## Cs3HgCl5 (I4/mcm)
r2SCAN+rVV10 results
V/N: 34.5 A^3/atom

## Na2Ca3Ta2O9 (R32)
r2SCAN meta-GGA results
V/N: 14.0 A^3/atom
observed: volume = 13.77 Å³/atom (293 K, diffraction)